Computed values

When pyrite-type PtSb2 is calculated with r2SCAN meta-GGA, the V/N is 23 Å^3/atom. When it is measured, the volume is 22.28 Å³/atom (diffraction).
We ran DFT (PBEsol) on Al2PN (No. 115) and found that its V/N is 15 Å^3/atom.
We ran DFT-LDA on MnCu2 (P-3m1) and found that its V/N is 11 Å^3/atom.
When the W-Mo compound WMo2 (No. 139) is calculated with r2SCAN meta-GGA, the V/N is 16 Å^3/atom.
We ran PET-OMat-S (machine-learned potential) on TaSiC2 (No. 186) and found that its V/N is 12 Å^3/atom.
We ran DFT (PBEsol) on the cadmium mercury zinc telluride CdHgZnTe3 (No. 44) and found that its V/N is 32 Å^3/atom.
We ran DFT (PBE) on the Hf-Zr compound HfZr (No. 187) and found that its V/N is 23 Å^3/atom.
We ran PET-OMAD-S+D3(BJ) (machine-learned potential) on Ga4ScAlAs6 (Cm) and found that its V/N is 23 Å^3/atom.
We ran DFT (PBEsol) on K2PdH4 (I4/mmm) and found that its V/N is 18 Å^3/atom.
When SnSiS2Se2 (P1) is calculated with MACE-MPA-0 (machine-learned potential), the V/N is 28 Å^3/atom.
We ran r2SCAN meta-GGA on LaB2O4Cl (No. 2) and found that its V/N is 14 Å^3/atom. Experimentally, LaB2O4Cl (P-1) has a volume of 13.53 Å³/atom (diffraction).
We ran SevenNet-0 (machine-learned potential) on the Nb-Co-Al compound Nb3Co4Al5 (No. 6) and found that its V/N is 14 Å^3/atom.
When Ge (No. 12) is calculated with GFN1-xTB (tight binding), the V/N is 25 Å^3/atom. As measured, Ge (Fd-3m) has a volume of 22.63 Å³/atom (diffraction).
When ZnCd3TeSe2S (No. 8) is calculated with PET-OMAD-S (machine-learned potential), the V/N is 27 Å^3/atom.
When the cesium sodium scandium fluoride Cs2NaScF6 (No. 123) is calculated with DFT-LDA, the V/N is 16 Å^3/atom.
We ran rSCAN on WC-type MoN (P-6m2) and found that its V/N is 10 Å^3/atom. In experiments on MoN (P63mc), the volume is 10.01 Å³/atom (diffraction).
We ran MACE-MPA-0 (machine-learned potential) on In4Ga4Se6TeS (Amm2) and found that its V/N is 28 Å^3/atom.
When the Ga-Sn compound Ga3Sn (No. 8) is calculated with PET-OMat-S (machine-learned potential), the V/N is 23 Å^3/atom.
When the hafnium tin oxide HfSnO4 (No. 51) is calculated with vdW-DF-cx, the V/N is 30 Å^3/atom.
We ran DFT (PBEsol) on awaruite (Ni3Fe) and found that its V/N is 11 Å^3/atom. As measured, it has a volume of 11.14 Å³/atom (diffraction).
We ran r2SCAN meta-GGA on Ni8Ge5Si3 (No. 6) and found that its V/N is 13 Å^3/atom.
We ran DFT (PBEsol) on Si-II and found that its V/N is 15 Å^3/atom. As measured, Si (Fd-3m) has a volume of 20.02 Å³/atom (diffraction).
When hcp Ag (No. 194) is calculated with PET-OMat-S (machine-learned potential), the V/N is 18 Å^3/atom. As measured, Ag (P63/mmc) has a volume of 17.81 Å³/atom (diffraction).
When SiGeC2 (No. 115) is calculated with DFT-LDA, the V/N is 11 Å^3/atom.
When the mercury aluminum selenide HgAl2Se4 (No. 5) is calculated with DFT (PBEsol), the V/N is 25 Å^3/atom. Measurements on HgAl2Se4 (I-4) find a volume of 24.99 Å³/atom (diffraction).
We ran r2SCAN meta-GGA on the lithium indium oxide LiInO2 (No. 141) and found that its V/N is 11 Å^3/atom.
When the Fe-Co-Ti compound FeCoTi2 (No. 225) is calculated with EAM (force field), the V/N is 14 Å^3/atom.
When the yttrium scandium aluminum oxide Y2ScAlO6 (No. 146) is calculated with r2SCAN meta-GGA, the V/N is 11 Å^3/atom.
We ran PET-OMat-S (machine-learned potential) on Zn3CdS2Se2 (No. 42) and found that its V/N is 23 Å^3/atom.
When the palladium telluride PdTe2 (No. 205) is calculated with PET-OMAD-S (machine-learned potential), the V/N is 24 Å^3/atom. Experiment gives PdTe2 (P-3m1) a volume of 23.90 Å³/atom (113 K, diffraction).
We ran DFT (PBEsol) on SnSiO4 (No. 4) and found that its V/N is 15 Å^3/atom.
When ZnCd3Te2Se2 (No. 42) is calculated with PET-MAD-S 1.6 (machine-learned potential), the V/N is 30 Å^3/atom.